Crystal & Symmetry & Case & Theory & Remark & Highest phonon wavenumber at q = 0 (without LO–TO splitting) [cm^-1] & observed \\
\hline
hexagonal La$_2$O$_2$S & - & biaxially strained by -0.75% in the (0001) plane & RPBE & without LO-TO splitting & 386 & - \\
As$_2$S$_3$ & No. 12 & - & PET-OMat-S+D3(BJ) (machine-learned potential) & without LO-TO splitting & 355 & - \\
NiCoFe & No. 107 & - & EAM (force field) & without LO-TO splitting & 273 & - \\
Ga$_4$Na & No. 139 & biaxially strained by -1.2% in the (001) plane & DFT (PBE) & without LO-TO splitting & 235 & - \\
CaLiSb & No. 129 & (001) plane strained biaxially by +3%, remaining dimensions unchanged & WC & without LO-TO splitting & 363 & - \\
Li2Sc2SiGe3O12 & P1 & - & MACE-MPA-0 (machine-learned potential) & without LO-TO splitting & 929 & - \\
AlCuTe$_2$ & No. 166 & - & DFT (PBE) & without LO-TO splitting & 257 & - \\
CdI2-type SnSe$_2$ & - & biaxially strained by +1% in the (0001) plane & MACE-MPA-0+D3(BJ) (machine-learned potential) & without LO-TO splitting & 208 & - \\
GeSiO$_4$ & No. 65 & biaxially strained by -1% in the (100) plane & DFT (PBE) & without LO-TO splitting & 868 & - \\
NaCl-type RbI & - & - & r2SCAN meta-GGA & without LO-TO splitting & 75 & RbI (Fm-3m): highest zone-centre phonon 76 cm⁻¹ (film, far-infrared transmission) \\
NbSiC$_2$ & No. 156 & - & PET-OMat-S (machine-learned potential) & without LO-TO splitting & 763 & - \\
SnPdNiAg & No. 38 & - & PET-OMat-S (machine-learned potential) & without LO-TO splitting & 205 & - \\
AlInMgO$_4$ & No. 160 & - & SevenNet-l3i5 (machine-learned potential) & without LO-TO splitting & 670 & - \\
InCdScO$_4$ & No. 160 & - & DFT (PBEsol) & without LO-TO splitting & 575 & - \\
LuTaSe4 & P-4m2 & - & SevenNet-0 (machine-learned potential) & without LO-TO splitting & 225 & - \\
BaMgS2 & R-3m & - & DFT (PBE) & without LO-TO splitting & 257 & - \\